DFT results

r2SCAN predicts that Ni2CuSn (F-43m) (at 1.5 GPa) has an a of 5.915 Å, a mass per unit volume of 9.616 g/cm³, a mean distance to the closest neighbouring atom of 2.561 Å, a shortest Ni nearest-neighbour distance of 2.561 Å, a distance from nickel to the furthest atom in its first coordination sphere of 2.561 Å and a dilatation ΔV/V of -0.883 %.

PBE predicts that In₂GaSb₃ (Imm2) has an a of 4.592 Å, a b-axis length of 13.77 Å, a lattice parameter c of 6.497 Å, a mass per unit volume of 5.371 g/cm³ and a mean distance to the closest neighbouring atom of 2.755 Å.

PBE+D3(BJ) gives VSSe (P6̄m2) (+2% biaxial strain in the (0001) plane) an a of 3.280 Å, a lattice parameter c of 11.79 Å, a mass per unit volume of 4.895 g/cm³, a mean distance to the closest neighbouring atom of 2.430 Å, a shortest S nearest-neighbour distance of 2.382 Å and a distance from sulfur to the furthest atom in its first coordination sphere of 2.382 Å.

PBEsol gives Mo₆InS₈ (R3̄) an a of 9.207 Å, a lattice parameter c of 10.98 Å, a mass per unit volume of 5.852 g/cm³, a mean distance to the closest neighbouring atom of 2.402 Å, a shortest In nearest-neighbour distance of 2.580 Å and a distance from indium to the furthest atom in its first coordination sphere of 2.580 Å. When Mo6InS8 (R-3) is measured, a = 9.46, c = 10.68 Å (rhombohedral, hexagonal axes).

PBE gives YbScSb₄ (Amm2) an a of 4.648 Å, a b-axis length of 4.162 Å, a lattice parameter c of 15.83 Å, a mass per unit volume of 7.648 g/cm³ and a mean distance to the closest neighbouring atom of 3.096 Å.

PBEsol gives SnSi₂CGe₂ (P3m1) an a of 3.791 Å, a lattice parameter c of 9.332 Å, a mass per unit volume of 4.750 g/cm³ and a mean distance to the closest neighbouring atom of 2.189 Å.

PBEsol predicts that Pd2GeSi (Pmn21) (-3% biaxial strain in the (010) plane) has an a of 3.330 Å, a b-axis length of 5.942 Å, a lattice parameter c of 5.986 Å, a mass per unit volume of 8.790 g/cm³, a mean distance to the closest neighbouring atom of 2.457 Å and a shortest Si nearest-neighbour distance of 2.415 Å.

PBEsol predicts that ordered GaP₀.₂₅As₀.₅Sb₀.₂₅ (R3m) has an a of 4.045 Å, a lattice parameter c of 39.69 Å, a mass per unit volume of 5.151 g/cm³, a mean distance to the closest neighbouring atom of 2.440 Å, a shortest P nearest-neighbour distance of 2.345 Å and a distance from phosphorus to the furthest atom in its first coordination sphere of 2.438 Å.

r2SCAN gives ordered Sn₀.₄Si₀.₁Ge₀.₅ (Imm2) (+3% uniaxial strain along [010]) an a of 4.233 Å, a b-axis length of 4.378 Å, a lattice parameter c of 29.88 Å, a mass per unit volume of 5.194 g/cm³, a mean distance to the closest neighbouring atom of 2.581 Å and a shortest Sn nearest-neighbour distance of 2.603 Å.

rev-vdW-DF2 gives PbBr₂ (Cmce) (+0.5% biaxial strain in the (001) plane) an a of 4.482 Å, a b-axis length of 7.559 Å, a lattice parameter c of 12.87 Å, a mass per unit volume of 5.591 g/cm³, a mean distance to the closest neighbouring atom of 3.053 Å and a shortest Br nearest-neighbour distance of 3.053 Å. In experiments on unstrained PbBr2 (orthorhombic, Pnma), the density is 6.69 g/cm³ (298 K).

PBE+U predicts that Eu₂OsFe₃ (P6₃/mmc) has an a of 5.387 Å and a lattice parameter c of 8.648 Å.

PBEsol gives BiInO₃ (R32) an a of 5.792 Å, a lattice parameter c of 15.11 Å, a mass per unit volume of 8.438 g/cm³, a mean distance to the closest neighbouring atom of 2.225 Å, a shortest Bi nearest-neighbour distance of 2.295 Å and a distance from bismuth to the furthest atom in its first coordination sphere of 2.470 Å.

PBEsol gives Zr₅CN₄ (C2/m) an a of 10.74 Å, a b-axis length of 3.238 Å, a lattice parameter c of 7.934 Å, a mass per unit volume of 7.250 g/cm³, a mean distance to the closest neighbouring atom of 2.272 Å and a conventional unit cell angle β of 119.5 deg.

LDA gives InScZnO₄ (R3m) (+1% biaxial strain in the (0001) plane) an a of 3.404 Å, a lattice parameter c of 25.87 Å, a mass per unit volume of 5.547 g/cm³, a mean distance to the closest neighbouring atom of 2.016 Å, a shortest Sc nearest-neighbour distance of 1.966 Å and a distance from scandium to the furthest atom in its first coordination sphere of 2.108 Å.

PBE gives ordered Zr₀.₅Ti₀.₅Mn₂ (P3̄m1) an a of 4.825 Å and a lattice parameter c of 8.040 Å.

LDA predicts that ordered PbTi₀.₅Hf₀.₅O₃ (Pmm2) (-3% biaxial strain in the (001) plane) has an a of 3.862 Å, a b-axis length of 7.638 Å, a lattice parameter c of 4.358 Å, a mass per unit volume of 9.516 g/cm³, a mean distance to the closest neighbouring atom of 2.010 Å and a shortest Ti nearest-neighbour distance of 1.763 Å.

PBE predicts that Y₂Ni₃P₅ (Ibam) has an a of 9.021 Å, a b-axis length of 10.90 Å and a lattice parameter c of 6.132 Å.

r2SCAN gives wurtzite InN (P63mc) (+0.75% uniaxial strain along [1-100]) an a of 3.569 Å, a lattice parameter c of 5.717 Å, a mass per unit volume of 6.821 g/cm³, a mean distance to the closest neighbouring atom of 2.165 Å, a shortest N nearest-neighbour distance of 2.165 Å and a distance from nitrogen to the furthest atom in its first coordination sphere of 2.175 Å. In experiments on unstrained InN (wurtzite, P63mc), a = 3.53, c = 5.7 Å (powder X-ray diffraction) and the density is 6.813 g/cm³ (300 K, X-ray density).

PBE gives Ru₂IrCo (P3m1) (-1% biaxial strain in the (0001) plane) an a of 2.677 Å, a lattice parameter c of 25.50 Å, a mass per unit volume of 14.26 g/cm³, a mean distance to the closest neighbouring atom of 2.597 Å, a shortest Ru nearest-neighbour distance of 2.561 Å and a distance from ruthenium to the furthest atom in its first coordination sphere of 2.714 Å.

PBE predicts that ordered Cu₂Sb₀.₅As₀.₅ (P4mm) has an a of 3.944 Å, a lattice parameter c of 6.049 Å, a mass per unit volume of 7.959 g/cm³ and a mean distance to the closest neighbouring atom of 2.555 Å.

PBEsol predicts that LaPd5 (P6/mmm) has an a of 5.301 Å, a lattice parameter c of 4.430 Å, a mass per unit volume of 10.33 g/cm³ and a mean distance to the closest neighbouring atom of 2.733 Å. Measurements on it find a = 5.3, c = 4.431 Å (diffraction).

PBE+D3(BJ) gives AlB₃N₃As (Pmm2) an a of 2.593 Å, a b-axis length of 6.831 Å, a lattice parameter c of 7.916 Å, a mass per unit volume of 2.088 g/cm³ and a mean distance to the closest neighbouring atom of 1.512 Å.

PBE gives Pr8CoGa3 (P63mc) an a of 10.55 Å and a lattice parameter c of 7.111 Å. Measurements on Pr8CoGa3 (P63mc) find a = 10.461, c = 6.903 Å (polycrystal, 295 K, powder XRD).

PBEsol predicts that LiHg₃ (P6₃/mmc) (+3.6% biaxial strain in the (0001) plane) has an a of 6.467 Å, a lattice parameter c of 4.594 Å, a mass per unit volume of 12.15 g/cm³, a mean distance to the closest neighbouring atom of 2.925 Å, a shortest Li nearest-neighbour distance of 2.925 Å and a distance from lithium to the furthest atom in its first coordination sphere of 3.234 Å. Measurements on unstrained LiHg3 (P63/mmc) find a = 6.25, c = 4.8 Å.

PBEsol predicts that Sc₃Zn₂CdGa₃O₁₂ (Cm) has an a of 5.721 Å, a b-axis length of 9.904 Å, a lattice parameter c of 8.792 Å, a mass per unit volume of 5.322 g/cm³, a mean distance to the closest neighbouring atom of 1.977 Å and a conventional unit cell angle β of 102.6 deg.

PBE predicts that IrCoNiSi₆ (I4mm) (at 6 GPa) has an a of 3.811 Å, a lattice parameter c of 16.65 Å, a mass per unit volume of 6.569 g/cm³, a mean distance to the closest neighbouring atom of 2.325 Å, a shortest Ir nearest-neighbour distance of 2.426 Å and a distance from iridium to the furthest atom in its first coordination sphere of 2.457 Å.

r2SCAN gives CdZn₂O₃ (Cm) an a of 12.33 Å, a b-axis length of 3.338 Å, a lattice parameter c of 7.954 Å, a mass per unit volume of 6.083 g/cm³, a mean distance to the closest neighbouring atom of 2.005 Å and a conventional unit cell angle β of 103.8 deg.

r2SCAN gives Sn₂ZrSiGe₄ (Pm) an a of 7.078 Å, a b-axis length of 4.196 Å, a lattice parameter c of 7.330 Å, a mass per unit volume of 4.938 g/cm³ and a mean distance to the closest neighbouring atom of 2.547 Å.

PBE gives Ti4PtSi3 (Pm) (+1.5% uniaxial strain along [001]) an a of 5.072 Å, a b-axis length of 3.667 Å, a lattice parameter c of 6.787 Å, a mass per unit volume of 6.195 g/cm³, a mean distance to the closest neighbouring atom of 2.507 Å and a shortest Pt nearest-neighbour distance of 2.430 Å.

PBE gives cubic perovskite LaAlO₃ an a of 3.811 Å, a mass per unit volume of 6.418 g/cm³, a mean distance to the closest neighbouring atom of 2.063 Å, a shortest La nearest-neighbour distance of 2.695 Å and a distance from lanthanum to the furthest atom in its first coordination sphere of 2.695 Å. In the lab, it shows a = 3.79 Å (E2_1 (perovskite type)). In the lab, LaAlO3 (perovskite, R-3c) shows a density of 6.532 g/cm³ (from unit-cell volume).

PBEsol predicts that ordered SnGe₁.₅Si₀.₅N₄ (Cm) has an a of 10.29 Å, a b-axis length of 5.943 Å, a lattice parameter c of 6.001 Å, a mass per unit volume of 6.563 g/cm³, a mean distance to the closest neighbouring atom of 1.946 Å and a conventional unit cell angle β of 124.8 deg.

PBE gives Ta4Co2B (Fd-3m) an a of 11.76 Å.